Simulation summary

Compound & Symmetry & Theory & Result & measured \\
\hline
trirutile ZnTa₂O₆ & - & HSE06 & theoretical minimum direct band gap 4.51 eV & ZnTa2O6 (Pbcn): band gap 4.36 eV \\
monoclinic SiOS & C2, monoclinic & HSE06 & theoretical minimum direct band gap 5.58 eV & - \\
Zn2PtO4 & Cmm2 & HSE06 & theoretical minimum direct band gap 2.64 eV; theoretical band-gap energy (incl. SOC) 2.68 eV; mass density 8.26 g/cm^3; energy relative to the most stable decomposition products 27 meV per atom & - \\
tetragonal LiInTe & P4/nmm, tetragonal & HSE06 & theoretical minimum direct band gap 0.97 eV; theoretical band-gap energy (incl. SOC) 0.89 eV & - \\
tetragonal Sr₂GaTaO₆ & I4/m, tetragonal & HSE06 & theoretical minimum direct band gap 5.68 eV; theoretical band-gap energy (incl. SOC) 5.59 eV & - \\
monoclinic Zr₂N₂Po & P2₁/m, monoclinic & HSE06 & theoretical minimum direct band gap 1.12 eV; theoretical band-gap energy (incl. SOC) 0.46 eV & - \\
wurtzite BP & P6₃mc, hexagonal & HSE06 & theoretical minimum direct band gap 3.62 eV & BP (F-43m): smallest direct gap 4.25 eV (film, photo- and electroreflectance) \\
trigonal NaLa₄InGe₂Te₃ & P3m1, trigonal & r2SCAN & theoretical minimum direct band gap 0.16 eV & - \\